Formula & Space group & System & Theory & Remark & Result & experiment \\
\hline
V$_2$MoNi & P4/mmm & pressurized to 1.5 GPa & r²SCAN & - & lattice parameter a 4.101 angstrom; lattice parameter c 3.098 angstrom; mass density 8.177 g/cc; average nearest-neighbor distance ⟨d$_{NN}$⟩ 2.570 angstrom; shortest center-to-vertex distance in the V coordination polyhedron 2.570 angstrom; longest center-to-vertex distance in the V coordination polyhedron 3.098 angstrom & - \\
Ni9GaGe2 & P4/mmm & - & r²SCAN & - & lattice parameter a 3.536 angstrom; lattice parameter c 10.61 angstrom; mass density 9.301 g/cc; average nearest-neighbor distance ⟨d$_{NN}$⟩ 2.491 angstrom & - \\
BaSr$_2$CaSb$_2$O & I4mm & - & r²SCAN & - & lattice parameter a 4.987 angstrom; lattice parameter c 17.68 angstrom; mass density 4.622 g/cc; average nearest-neighbor distance ⟨d$_{NN}$⟩ 2.833 angstrom & - \\
strontium digallide & P6/mmm & +3% axial strain in the [1-100] direction & r²SCAN & - & lattice parameter a 4.400 angstrom; lattice parameter c 4.763 angstrom; mass density 4.804 g/cc; average nearest-neighbor distance ⟨d$_{NN}$⟩ 2.820 angstrom; shortest center-to-vertex distance in the Sr coordination polyhedron 3.448 angstrom; longest center-to-vertex distance in the Sr coordination polyhedron 3.503 angstrom & unstrained SrGa2 (AlB2 type, P6/mmm): a = 4.344, c = 4.732 Å \\
NbW$_2$Mo$_4$ & C2/m & -0.8% axial strain in the [001] direction & r²SCAN & - & lattice parameter a 18.31 angstrom; length of lattice vector b 4.505 angstrom; lattice parameter c 2.730 angstrom; mass density 12.51 g/cc; average nearest-neighbor distance ⟨d$_{NN}$⟩ 2.719 angstrom; shortest center-to-vertex distance in the Mo coordination polyhedron 2.712 angstrom & - \\
Al$_4$B$_3$P$_3$As$_4$ & R3m & - & r²SCAN & - & lattice parameter a 3.673 angstrom; lattice parameter c 64.63 angstrom; mass density 3.516 g/cc; average nearest-neighbor distance ⟨d$_{NN}$⟩ 2.195 angstrom; shortest center-to-vertex distance in the P coordination polyhedron 2.204 angstrom; longest center-to-vertex distance in the P coordination polyhedron 2.367 angstrom & - \\
SrPd$_2$SnP & I4mm & -1.2% (001) biaxial strain & r²SCAN & - & lattice parameter a 4.401 angstrom; lattice parameter c 10.56 angstrom; mass density 7.312 g/cc; average nearest-neighbor distance ⟨d$_{NN}$⟩ 2.664 angstrom; shortest center-to-vertex distance in the Sn coordination polyhedron 2.667 angstrom; longest center-to-vertex distance in the Sn coordination polyhedron 2.672 angstrom & - \\
Cr$_4$AgHgSe$_8$ & F-43m & ferromagnetic alignment & GGA-PBEsol & - & lattice parameter a 10.60 angstrom; mass density 6.404 g/cc; average nearest-neighbor distance ⟨d$_{NN}$⟩ 2.508 angstrom & - \\
Li2HgGeS2Se2 & Fmm2 & -2% biaxial strain in the (001) plane & HSE & - & lattice parameter a 7.795 angstrom; length of lattice vector b 7.962 angstrom; lattice parameter c 11.63 angstrom; mass density 4.687 g/cc; average nearest-neighbor distance ⟨d$_{NN}$⟩ 2.346 angstrom; shortest center-to-vertex distance in the S coordination polyhedron 2.227 angstrom & - \\
AgCu$_8$ & P-31m & +0.5% axial strain in the [1-100] direction & r²SCAN & - & lattice parameter a 4.496 angstrom; lattice parameter c 6.290 angstrom; mass density 9.329 g/cc; average nearest-neighbor distance ⟨d$_{NN}$⟩ 2.516 angstrom; shortest center-to-vertex distance in the Ag coordination polyhedron 2.588 angstrom; longest center-to-vertex distance in the Ag coordination polyhedron 2.623 angstrom & - \\
TaCo$_5$Al$_4$ & P4/mmm & - & r²SCAN & - & lattice parameter a 2.795 angstrom; lattice parameter c 15.04 angstrom; mass density 8.246 g/cc; average nearest-neighbor distance ⟨d$_{NN}$⟩ 2.455 angstrom & - \\
NaTaF6 & P42/mcm & - & HSE & - & lattice parameter a 4.957 angstrom; lattice parameter c 9.369 angstrom; mass density 4.587 g/cc; average nearest-neighbor distance ⟨d$_{NN}$⟩ 1.962 angstrom; shortest center-to-vertex distance in the Na coordination polyhedron 2.366 angstrom; longest center-to-vertex distance in the Na coordination polyhedron 2.366 angstrom & - \\
iron monosulfide & P-6m2 & pressurized to 6 GPa & GGA-PBEsol & not the ground state & lattice parameter a 3.110 angstrom; mass density 6.028 g/cc; average nearest-neighbor distance ⟨d$_{NN}$⟩ 2.305 angstrom; shortest center-to-vertex distance in the Fe coordination polyhedron 2.305 angstrom; longest center-to-vertex distance in the Fe coordination polyhedron 2.305 angstrom; dilatation ΔV/V -4.857 % & FeS (troilite, P-62c) at ambient pressure: density = 4.84 g/cm³ \\
TaPtS$_2$Se$_2$ & P2/m & pressurized to 8 GPa & r2SCAN+D3(BJ) & - & lattice parameter a 5.341 angstrom; length of lattice vector b 3.496 angstrom; lattice parameter c 5.912 angstrom; mass density 9.000 g/cc; average nearest-neighbor distance ⟨d$_{NN}$⟩ 2.446 angstrom; shortest center-to-vertex distance in the Se coordination polyhedron 2.563 angstrom & - \\
KClF$_6$ & R-3m & +0.8% (11-20) biaxial strain & HSE & - & lattice parameter a 5.450 angstrom; lattice parameter c 14.99 angstrom; mass density 2.453 g/cc; average nearest-neighbor distance ⟨d$_{NN}$⟩ 1.933 angstrom; shortest center-to-vertex distance in the K coordination polyhedron 3.068 angstrom; longest center-to-vertex distance in the K coordination polyhedron 3.101 angstrom & - \\
cubic SrTiO3 & Pm-3m & - & GGA-PBEsol & - & lattice parameter a 3.891 angstrom; mass density 5.172 g/cc; average nearest-neighbor distance ⟨d$_{NN}$⟩ 2.107 angstrom; shortest center-to-vertex distance in the Ti coordination polyhedron 1.946 angstrom; longest center-to-vertex distance in the Ti coordination polyhedron 1.946 angstrom & a = 3.905 Å (perovskite, 298 K), density = 5.13 g/cm³ (isometric, single crystal) \\
AlH3 & R-3c & at 15 GPa & GGA-PBEsol & - & lattice parameter a 3.967 angstrom; lattice parameter c 11.18 angstrom; mass density 1.962 g/cc; average nearest-neighbor distance ⟨d$_{NN}$⟩ 1.675 angstrom; shortest center-to-vertex distance in the H coordination polyhedron 1.675 angstrom; longest center-to-vertex distance in the H coordination polyhedron 1.675 angstrom & AlH3 (α, R-3c) at ambient pressure: a = 4.449, c = 11.804 Å, density = 1.477 g/cm³ \\
AsSe & P21/c & - & r2SCAN+D3(BJ) & - & lattice parameter a 6.748 angstrom; length of lattice vector b 13.85 angstrom; lattice parameter c 10.01 angstrom; mass density 4.769 g/cc; average nearest-neighbor distance ⟨d$_{NN}$⟩ 2.386 angstrom; β angle of the conventional unit cell 113.6 deg & a = 6.73 Å (single crystal, single-crystal X-ray diffraction, on the paper's own axes), density = 4.811 g/cm³ (monoclinic) \\
RbFeO$_6$I & P312 & pressurized to 20 GPa & HSE & doubtful: two programs disagree under PBEsol & lattice parameter a 4.883 angstrom; lattice parameter c 5.360 angstrom & - \\
AgZnBi & C2/m & +2.4% (010) biaxial strain & r²SCAN & - & lattice parameter a 8.307 angstrom; length of lattice vector b 4.511 angstrom; lattice parameter c 8.334 angstrom; mass density 9.027 g/cc; average nearest-neighbor distance ⟨d$_{NN}$⟩ 2.745 angstrom; shortest center-to-vertex distance in the Bi coordination polyhedron 2.865 angstrom & - \\
K$_4$NiPdS$_4$ & C2/m & -2.4% (001) biaxial strain & HSE & - & lattice parameter a 9.820 angstrom; length of lattice vector b 6.970 angstrom; lattice parameter c 7.062 angstrom; mass density 3.257 g/cc; average nearest-neighbor distance ⟨d$_{NN}$⟩ 2.632 angstrom; shortest center-to-vertex distance in the Pd coordination polyhedron 2.366 angstrom & - \\
La$_3$In$_4$Ge$_2$ & C2/m & - & r²SCAN & - & lattice parameter a 12.26 angstrom; length of lattice vector b 4.539 angstrom; lattice parameter c 9.156 angstrom; mass density 6.756 g/cc; average nearest-neighbor distance ⟨d$_{NN}$⟩ 2.876 angstrom; β angle of the conventional unit cell 99.77 deg & - \\
V$_5$Se$_2$S$_2$ & C2/m & +1.2% (001) biaxial strain & r²SCAN & - & lattice parameter a 12.86 angstrom; length of lattice vector b 3.284 angstrom; lattice parameter c 8.871 angstrom; mass density 5.819 g/cc; average nearest-neighbor distance ⟨d$_{NN}$⟩ 2.397 angstrom; shortest center-to-vertex distance in the S coordination polyhedron 2.337 angstrom & - \\
ScNbMnFe & F-43m & - & GGA-PBEsol & - & lattice parameter a 6.086 angstrom; mass density 7.328 g/cc; average nearest-neighbor distance ⟨d$_{NN}$⟩ 2.635 angstrom & - \\